Simulation summary

PBE gives FePd2Pt (space group Fmmm) (spins alternating (100) planes) a magnetic moment of 0.00 μB per atom. PBEsol predicts that InGaAl2P4 (space group P3m1) (+3% biaxial strain in the (0001) plane) has a volume of 22.5 Å³ per atom. PBE+D3(BJ) predicts that Pd$_3$P$_2$S$_8$ (palladium thiophosphate) (space group P$\bar{3}$m1, #164) (-1% (0001) biaxial strain) has a calculated band gap of 1.39 eV. Measurements on Pd3P2S8 (P-3m1) find an optical gap of 2.0 eV (roughly, at 300 K, from a Tauc plot of transmittance, on an exfoliated single crystal). LDA gives wurtzite boron phosphide (+0.5% (0001) biaxial strain) an electron effective mass of 0.33 electron masses. In experiments on unstrained BP (zincblende, F-43m), the electron mass is 0.67 m_e (300 K).